Compound & Space group & System & measured & Method & Remark & Result \\
\hline
ZnFe & P4/nmm & - & - & DFT (r2SCAN) & - & computed electronic band gap 0.00 eV \\
AlCa₃N₃ & P2₁/c & (001) surface & - & DFT (r2SCAN) & - & γ_surf 1.09 J/m^2 \\
Ba2SiSe3S & P21/m & - & - & r2SCAN+rVV10 & - & B_0 30 GPa \\
Sr₂MgC₃O₉ & P31c & - & - & diffusion Monte Carlo on cohesion (with LDA's fixed nodes) & - & DMC cohesive energy 5.83 eV/atom \\
CoBa₃O₅ & I4/mcm & - & - & derived from the RPA on the spins' coupling (on r2SCAN+U's orbitals) & too small to rank the orders & E_FM − E_AFM for the lowest antiparallel configuration (RPA) 0.0 meV per magnetic atom \\
CAsON₂S₂F₅ & P2₁/c & - & volume 14.87 Å³/atom (diffraction) & DFT (r2SCAN) & - & atomic volume 14.9 Å³ per atom \\
palladinite (PdO) & - & element: Pd & - & PBEsol+U+V & - & average U value from linear response theory 7.30 eV; average metal–ligand intersite Hubbard V from linear response 1.01 eV; d-orbital contribution to the valence band maximum from PBEsol+U+V 55 % \\
RhMg₂ & I4/mmm & - & - & optB86b-vdW & - & atomic volume 16.9 Å³ per atom \\
HgCuTe₂ & I-42d & - & - & DFT (r2SCAN) & - & crystallographic density D_x 7.30 g/cm3; E_hull (compound itself excluded from the hull) 30 meV atom⁻¹; cohesive energy 2.34 eV/atom; density of states at the Fermi level 0.62 per eV per atom \\
SnMn & P4/nmm & - & - & DFT (r2SCAN) & - & max. atomic moment 3.75 μB; magnetization 1.05 T; modulus of the electron spin polarization P(E_F) 23 %; magnetic energy difference ΔE = E_other − E_FM (lowest-energy other order) 61 meV per magnetic atom \\
Co₂GeP & P2₁/c & (101) surface, nonmagnetic calculation & - & DFT (r2SCAN) & - & γ_surf 1.84 J/m^2 \\
L21 SnMnCu₂ & - & - & volume 14.72 Å³/atom (diffraction) & DFT (r2SCAN) & - & atomic volume 14.9 Å³ per atom \\